rhombohedral Ti2Ru3Bi2 (R3m, rhombohedral) by DD-PBE0 -> calculated bandgap 0.5 eV
orthorhombic InB3P2As2 (Amm2, orthorhombic) by LDA -> calculated bandgap 0.0 eV
A-type Y2O3 (P-3m1), +1.6% biaxial strain in the (0001) plane by PBEsol -> calculated bandgap 4.0 eV; vs measured: unstrained Y2O3 (cubic, Ia-3): band gap 5.6 eV
monoclinic ordered Rb0.5Cs0.25K0.25AgS (C2/m, monoclinic), -1% biaxial strain in the (100) plane by evGW0@r2SCAN -> calculated bandgap 1.2 eV
rhombohedral BaTiO3, +2% biaxial strain in the (10-10) plane by GLLB-SC -> calculated bandgap 4.4 eV; vs measured: unstrained BaTiO3 (tetragonal, P4mm): band gap 3.3 eV
ferroelectric LiNbO3, -1% biaxial strain in the (0001) plane by HSE06 -> calculated bandgap 5.0 eV; vs measured: unstrained LiNbO3 (R3c): optical gap 3.72 eV (single crystal, nominally pure, congruent composition (Li-deficient), optical transmission edge)
orthorhombic Hf3SeS (Cmcm, orthorhombic) by SCAN+rVV10 -> calculated bandgap 0.0 eV
cubic Cs2KLuCl6 (Fm-3m, cubic) by HSE06 -> calculated bandgap 6.5 eV
monoclinic IrRhAl4 (C2/m, monoclinic) by HISS -> calculated bandgap 0.0 eV
Cu2InScO4 (P2/m), on the lattice of Cu2InAlO4 by HSE06 -> calculated bandgap 3.1 eV
CaCu2SiS4 (I-42m), +1.6% uniaxial strain along [100] by LDA -> calculated bandgap 1.6 eV
rhombohedral CaSnO3 (R-3, rhombohedral) by HSEsol+SOC -> calculated bandgap 4.9 eV; vs measured: band gap 4.4 eV (powder, optical absorption)
trigonal LaPtSbO6 (P312, trigonal), +0.8% biaxial strain in the (0001) plane by r2SCAN -> calculated bandgap 2.8 eV
chalcopyrite BeSiN2 by GW (G0W0 from HSE06) -> calculated bandgap 5.4 eV
trigonal SrCd2P2 (P-3m1, trigonal), on the lattice of CaCd2P2 by vdW-DF-cx -> calculated bandgap 1.0 eV; vs measured: SrCd2P2 (P-3m1): band gap 1.29 eV (a direct gap, at 298 K, by photoluminescence, on a powder)
orthorhombic Ti3C2N (Immm, orthorhombic) by PBEsol+DMFT -> calculated bandgap 0.0 eV
InB2AsSb2 (P3m1) by HSE06 -> calculated bandgap 0.0 eV
hexagonal TaNi5 (P-62m, hexagonal) by HSE06 -> calculated bandgap 0.0 eV
Co2RuSn (Fm-3m) by HSE06 -> calculated bandgap 0.0 eV
orthorhombic Ca4PdPtAu2P4 (Imm2, orthorhombic) by HSE06 -> calculated bandgap 0.0 eV
rhombohedral TlBiS2 (R-3m, rhombohedral), at 1 GPa by r2SCANh -> calculated bandgap 1.0 eV; vs measured: TlBiS2 (R-3m) at ambient pressure: band gap 0.4 eV
HfSiO4 (I41/amd) by HSE06 -> calculated bandgap 6.8 eV; vs measured: HfSiO4 (amorphous): band gap 6.0 eV
half-Heusler CoNbSb (F-43m, cubic), on the lattice of CoZnSb by HSE06 -> calculated bandgap 0.0 eV
trigonal CaLaIrCu (P3m1, trigonal) by r2SCAN+SOC -> calculated bandgap 0.0 eV
KTlTeSe4 (Cm), +0.8% biaxial strain in the (001) plane by HLE16 -> calculated bandgap 1.2 eV
monoclinic Bi2O2S (C2/c, monoclinic) by TASK -> calculated bandgap 2.2 eV
K2In2PbSn (P4mm) by HSE06 -> calculated bandgap 0.0 eV
rhombohedral ZnPSe3 (R-3, rhombohedral) by DD-RSH-CAM -> calculated bandgap 2.6 eV
monoclinic VSeBr (P2_1/m, monoclinic), at 6 GPa by LDA -> calculated bandgap 0.0 eV
trigonal SrGe2Te3 (P-3m1, trigonal), on the lattice of SrSn2Te3 by LDA -> calculated bandgap 1.0 eV
trigonal KGeO6I (P312, trigonal), -1.2% uniaxial strain along [1-100] by optB86b-vdW -> calculated bandgap 2.5 eV
monoclinic Sc4CSeS2 (P2/m, monoclinic) by HISS -> calculated bandgap 0.0 eV